First-principles data

WC gives AgS4I [I41/a] a volume of 27 Å³ per atom. SevenNet-0 (machine-learned potential) gives trigonal ordered Ga0.5Al0.5N [P3m1] (P3m1 configuration, 33% heteroatomic pairs) a volume of 11 Å³ per atom. r2SCAN gives rhombohedral tin phosphide SnP3 [R-3m] a volume of 21 Å³ per atom. Experimentally, it has a volume of 20.65 Å³/atom (diffraction). SevenNet-l3i5 (machine-learned potential) gives monoclinic indium gallium aluminum oxide InGa2AlO6 [Cm] (ε_biax = -1.6% in the (001) plane) a volume of 11 Å³ per atom. PET-MAD-S 1.6 (machine-learned potential) predicts that tetragonal WCu intermetallic [P4/nmm] has a volume of 14 Å³ per atom. WC gives trigonal GaAl2 intermetallic [P-3m1] a volume of 17 Å³ per atom. RPBE+D3 predicts that trigonal Mg2PBr [P3m1] has a volume of 23 Å³ per atom. CHGNet 0.3.0 (machine-learned potential) gives orthorhombic chromium antimonide CrSb2 [Pnnm] (remark: not the ground state) a volume of 23 Å³ per atom. Experiment gives CrSb2 (Pnnm) a volume of 22.59 Å³/atom (diffraction). PBE gives orthorhombic terbium nickel tin germanide Tb3Ni2SnGe2 [Cmcm] a volume of 20 Å³ per atom. r2SCAN predicts that MnTiO3-I (remark: not the ground state) has a volume of 11 Å³ per atom. Experiment gives it a volume of 10.89 Å³/atom (diffraction). rVV10 predicts that B2NP [Amm2] has a volume of 13 Å³ per atom. PBE gives orthorhombic calcium titanium tin oxide Ca3Ti2SnO9 [Amm2] a volume of 15 Å³ per atom. PET-MAD-S 1.6 (machine-learned potential) gives Zn2SnSiO6 [R3] (+1.2% biaxial strain in the (0001) plane) a volume of 10 Å³ per atom. MACE-MPA-0 (machine-learned potential) gives B2 SiCo a volume of 10 Å³ per atom. PW91 predicts that TaP [P-6m2] has a volume of 16 Å³ per atom. PBEsol predicts that hexagonal SiC [P63/mmc] has a volume of 8 Å³ per atom. Experimentally, SiC (R3m) has a volume of 10.33 Å³/atom (diffraction).